## ordered Ge₀.₂₅Si₀.₇₅ (#156)
GFN1-xTB (tight binding) results
lowest optical phonon frequency at Γ (imaginary shown as negative): 77.05 cm^-1

## CuNaSe (#129), +2.4% biaxial strain in the (110) plane, other dimensions held
PBE results
lowest optical phonon frequency at Γ (imaginary shown as negative): 33.77 cm^-1

## TiHfCN (P4/mmm), -2% biaxial strain in the (001) plane
PBE results
lowest optical phonon frequency at Γ (imaginary shown as negative): 225.3 cm^-1

## 2H-silicon carbide (#186), +1% biaxial strain in the (0001) plane, other dimensions held
PBE results
lowest optical phonon frequency at Γ (imaginary shown as negative): 257.4 cm^-1
⟨ε∞⟩: 7.128
experiment: unstrained SiC (P63mc): electronic permittivity 6.51 (in the basal plane, long-wavelength limit of Cauchy fit to measured indices)

## ordered Cd₀.₇₅Zn₀.₂₅ (#221)
AM05 results
lowest optical phonon frequency at Γ (imaginary shown as negative): 67.39 cm^-1

## GeCO₄ (#216)
PBE results
lowest optical phonon frequency at Γ (imaginary shown as negative): -256.7 cm^-1
⟨ε∞⟩: 2.633

## AuInP₂O₆ (#5)
MACE-MPA-0+D3(BJ) (machine-learned potential) results
lowest optical phonon frequency at Γ (imaginary shown as negative): -71.24 cm^-1

## ZrSiC₂ (#156)
PET-OMat-S (machine-learned potential) results
lowest optical phonon frequency at Γ (imaginary shown as negative): 45.85 cm^-1

## ordered MnS₀.₅Se₀.₅ (#166)
PBEsol results
lowest optical phonon frequency at Γ (imaginary shown as negative): 92.18 cm^-1

## HfTiSi (#194), +2.4% biaxial strain in the (0001) plane, other dimensions held
PBEsol results
lowest optical phonon frequency at Γ (imaginary shown as negative): 103.0 cm^-1

## NiPtHf₂Ge₂ (#115), +2% biaxial strain in the (001) plane
r2SCAN results
lowest optical phonon frequency at Γ (imaginary shown as negative): 104.8 cm^-1

## Ta2NbCN2 (Pm)
MACE-MPA-0 (machine-learned potential) results
lowest optical phonon frequency at Γ (imaginary shown as negative): 81.53 cm^-1

## ordered ZnSe₀.₅Te₀.₅ (#160), +1% biaxial strain in the (0001) plane
LDA results
lowest optical phonon frequency at Γ (imaginary shown as negative): 42.02 cm^-1

## CaCd2Sb2 (P-3m1)
PET-OMAD-S (machine-learned potential) results
lowest optical phonon frequency at Γ (imaginary shown as negative): 44.82 cm^-1

## SnGeBi₂Te₅ (#160)
optB88-vdW results
lowest optical phonon frequency at Γ (imaginary shown as negative): 21.15 cm^-1

## 1T-palladium ditelluride, +3.6% biaxial strain in the (0001) plane
CHGNet 0.3.0 (machine-learned potential) results
lowest optical phonon frequency at Γ (imaginary shown as negative): 49.92 cm^-1